We ran PET-OMat-S (machine-learned potential) on a neutral Mo interstitial in W3MoS2Se6 (P-6m2) (36-atom cell, from the pure elements) (remark: doubtful: it includes the strain energy of another functional's geometry) and found that its formation energy is 2.43 eV. When Al_Co in tetragonal Co₄PdSe₈ (I4̄m2) (on 1 of 8 sublattice sites) is calculated with DFT-PBEsol, the substitution energy is -0.55 eV. When MgLaPd (P-62m) is calculated with mBEEF (remark: doubtful: it includes the strain energy of another functional's geometry), the formation energy from the elements is -0.74 eV/atom. When the (001) surface of ScSi (Pnma) (7.9 Å film) is calculated with DFT-r2SCAN, the density of states within about 0.2 eV of the Fermi energy is 0.778 states/eV per atom. When Hf2AlC MAX phase (P63/mmc) is calculated with r²SCAN+D3(BJ), the calculated E_gap is 0.00 eV. When neutral V_Nb (next to 4 Al, 6 Nb and 4 W) in tetragonal Nb₅W₄Al (P4/mmm) (40-atom simulation cell) is calculated with DFT-HSE06, the density of states within about 0.4 eV of the Fermi energy is 0.565 states/eV per atom. We ran DFT (LDA) on the (0001) surface of Sc2Pd2Sn (R-3m) (4.9 Å film) and found that its density of states within about 0.2 eV of the Fermi energy is 0.992 states/eV per atom. We ran DFT-PBEsol on a (101̄1)-oriented surface of trigonal SrAg₂Te₂ (P3̄m1) (d_slab = 14.2 Å) and found that its electron affinity χ is 3.25 eV. When neutral V_Bi in monoclinic Sc₄BiSe₂ (P2₁/m) (supercell size: 28 atoms, reference: pure elements) is calculated with DFT-HSE06 (remark: doubtful: it includes the strain energy of another functional's geometry), the formation energy is 3.12 eV. We ran DFT-PBEsol on a neutral In interstitial in BaMg4In8 (C2/m) (26-atom cell) and found that its largest host-atom relaxation distance is 1.888 Å. When a (110)-oriented surface of monoclinic Ba₂Ca₃Ag₂ (C2/m) (d_slab = 8.4 Å) is calculated with optB86b-vdW, the density of states within about 0.2 eV of the Fermi energy is 1.000 states/eV per atom. We ran DFT-PBEsol on Si_C in cubic Co₃GaC (Pm3̄m) (on 1 of 7 sublattice sites) and found that its density of states within about 0.4 eV of the Fermi energy is 0.949 states/eV per atom. We ran DFT-HSE06 on the (010) surface of Al5NP3As (Imm2) (5.7 Å film) and found that its IP is 5.34 eV. We ran GAM on neutral Mo_Mg in tetragonal MgZr₂Mo (P4/mmm) (supercell size: 32 atoms, reference: pure elements) (remark: doubtful: it includes the strain energy of another functional's geometry) and found that its formation energy is 0.80 eV. We ran r²SCAN+SOC on Ag_Zn in tetragonal Ir₃Zn (I4/mmm) (on 1 of 8 sublattice sites) and found that its substitution energy is 1.81 eV. We ran PET-MAD-S 1.6 (machine-learned potential) on orthorhombic manganese (Cmcm) and found that its V/N is 10.5 Å³/atom. As measured, Mn (I-43m) has a volume of 12.20 Å³/atom (diffraction). We ran PBEsol+DMFT on monoclinic HfTiO (P2/m) and found that its largest paramagnetic-state d-shell local moment at long times is 0.067 μ_B, its max. d-shell μ_inst is 1.554 μ_B and its ratio of the quasiparticle effective mass to the band mass is 1.150. When monoclinic MgTaVO₆ (Cm) is calculated with rSCAN, the V/N is 11.6 Å³/atom. When monoclinic Ta₂CrS₆ (C2/m) is calculated with DFT-r2SCAN, the net magnetic moment μ is 0.28 Bohr magnetons per atom. We ran DFT-PBEsol on a (001)-oriented film of Ni₅GeAs₂ (~11 Å thick, indexed on the ordered crystal's axes, outermost As replaced by P) and found that its density of states within about 0.2 eV of the Fermi energy is 0.604 states/eV per atom. When a (112̄0)-oriented surface of rhombohedral BeZn₃Se₄ (R3m) (d_slab = 9.7 Å) is calculated with DFT-HSE06, the IP is 6.35 eV. We ran HISS on Pb_As in monoclinic La₄BiAs₂ (P2₁/m) (on 1 of 8 sublattice sites) and found that its density of states within about 0.4 eV of the Fermi energy is 0.598 states/eV per atom. We ran DFT-HSE06 on a (110)-oriented surface of cubic MgNbCo₂ (Fm3̄m) (d_slab = 8.4 Å) and found that its calculated E_gap is 0.00 eV. We ran DFT-HSE06 on neutral C_N (site 2 of 2) in monoclinic ordered Hf₃.₅Ti₀.₅C₃N (Cm) (32-atom simulation cell) and found that its density of states within about 0.4 eV of the Fermi energy is 0.109 states/eV per atom. When a (110)-oriented surface of monoclinic Sc₈AgGa₂ (C2/m) (d_slab = 13.3 Å) is calculated with DFT (LDA), the density of states within about 0.2 eV of the Fermi energy is 1.315 states/eV per atom. We ran DFT-PBEsol on Co2WSiGe (Cmcm) and found that its V/N is 12.6 Å³/atom. We ran r²SCAN+D3(BJ)-ATM on monoclinic BiAlTe₃ (P2₁/m) and found that its formation energy from the elements is -0.30 eV/atom. When a (010)-oriented surface of monoclinic Sr₃Cd₂P₄ (C2/m) (d_slab = 4.3 Å) is calculated with DFT-HSE06, the calculated E_gap is 0.85 eV. We ran DFT-PBEsol on Li_Ga in tetragonal Hf₂Cu₂Ga (P4/mbm) (on 1 of 6 sublattice sites) and found that its density of states within about 0.4 eV of the Fermi energy is 0.679 states/eV per atom. When neutral V_N (next to 2 Al and 2 Ga) in monoclinic ordered Ga₁.₅Al₀.₅NAs (Pm) (supercell size: 32 atoms, reference: pure elements) is calculated with DFT-r2SCAN, the formation energy is 1.09 eV. We ran MACE-MPA-0+D3(BJ) (machine-learned potential) on monoclinic Na₂GeS₃ (P2₁/c) and found that its formation energy from the elements is -0.96 eV/atom. When the (110) surface of VPtGa (I4mm) (3.9 Å film) is calculated with DFT-HSE06 (remark: doubtful: it includes the strain energy of another functional's geometry), the specific surface energy is 1.81 J/m2.